First-principles data

1. 6H-SZn in P6<sub>3</sub>mc, hexagonal, -4.5% uniaxial strain parallel to [0001]: DFT (LDA) average volume per atom 18.1 Å³/atom [expt.: unstrained SZn (8-layer polytype, P63mc): volume 19.71 Å³/atom (diffraction)]
2. Fe<sub>10</sub>Mo<sub>2</sub>Tb in Immm, orthorhombic: DFT-PBE average volume per atom 13.3 Å³/atom
3. Co<sub>2</sub>Pd in P-3m1, trigonal, ε<sub>biax</sub> = +0.75% in the (0001) plane: DFT (LDA) average volume per atom 11.8 Å³/atom
4. Si: DFT-PBE average volume per atom 20.4 Å³/atom [expt.: volume 20.02 Å³/atom (298 K, diffraction)]
5. Si5GeN8 in Cc, -1% biaxial strain in the (001) plane: DFT-r2SCAN average volume per atom 10.6 Å³/atom
6. BiInPbTe<sub>4</sub> in I-4m2, tetragonal: MACE-MPA-0 (machine-learned potential) average volume per atom 36.2 Å³/atom
7. GaO<sub>6</sub>TaZr in P4<sub>2</sub>nm, tetragonal, P = 7.5 GPa: PET-OMAD-S (machine-learned potential) average volume per atom 11.1 Å³/atom
8. Pb<sub>4</sub>SiSn in P3m1, trigonal, P = 4.5 GPa: DFT-PBE average volume per atom 34.1 Å³/atom
9. Al3NPAs in P3m1: RPBE average volume per atom 18.5 Å³/atom
10. C<sub>2</sub>GeSi<sub>3</sub> in Imm2, orthorhombic: vdW-DF-C09 average volume per atom 13.3 Å³/atom
11. GeO<sub>6</sub>SiZr in P2, monoclinic: rigid-ion Morse (force field) average volume per atom 19.0 Å³/atom
12. GaN<sub>2</sub>Sc in P-4m2, tetragonal: SevenNet-l3i5 (machine-learned potential) average volume per atom 13.3 Å³/atom
13. Be4I5Br3 in P1, -0.5% biaxial strain in the (001) plane: r2SCAN+D3(BJ) average volume per atom 31.8 Å³/atom
14. KLaSn2O6 in Fm-3m: DFT-PBE (remark: doubtful) average volume per atom 13.8 Å³/atom
15. Sn in Imma, orthorhombic, ε<sub>biax</sub> = -1.5% in the (001) plane: PET-OMAD-S (machine-learned potential) (remark: doubtful) average volume per atom 26.2 Å³/atom [expt.: unstrained Sn (I41/amd): volume 27.05 Å³/atom (diffraction)]
16. C<sub>7</sub>GeSi<sub>6</sub>Sn<sub>2</sub> in P3m1, trigonal: DFT-PBEsol average volume per atom 12.7 Å³/atom
17. orthorhombic perovskite LaO<sub>3</sub>Sc, ε<sub>biax</sub> = -1% in the (001) plane: PET-OMat-S (machine-learned potential) average volume per atom 13.4 Å³/atom [expt.: unstrained LaO3Sc (Pnma): volume 13.31 Å³/atom (diffraction)]
18. CdI<sub>3</sub>Tl in Cmcm, orthorhombic: PET-MAD-S 1.6 (machine-learned potential) average volume per atom 37.2 Å³/atom
19. Ir: DFT (LDA) average volume per atom 14.0 Å³/atom [expt.: volume 14.15 Å³/atom (diffraction)]
20. Cu<sub>3</sub>Ni<sub>3</sub>Sn<sub>2</sub> in R-3m, rhombohedral, P = 10 GPa: DFT-PBE average volume per atom 13.0 Å³/atom
21. MnO<sub>6</sub>Rb<sub>2</sub>Sn<sub>2</sub> in C222<sub>1</sub>, orthorhombic: PBE+U average volume per atom 20.5 Å³/atom
22. GaHgInSe<sub>4</sub> in Aem2, orthorhombic, P = 1 GPa: DFT (LDA) average volume per atom 25.2 Å³/atom
23. La<sub>2</sub>LuO<sub>6</sub>Y in P3m1, trigonal, +1% uniaxial strain parallel to [0001]: DFT-PBE average volume per atom 15.1 Å³/atom
24. Al<sub>2</sub>CaO<sub>6</sub>Zr in P4/mmm, tetragonal: DFT-PBEsol average volume per atom 9.7 Å³/atom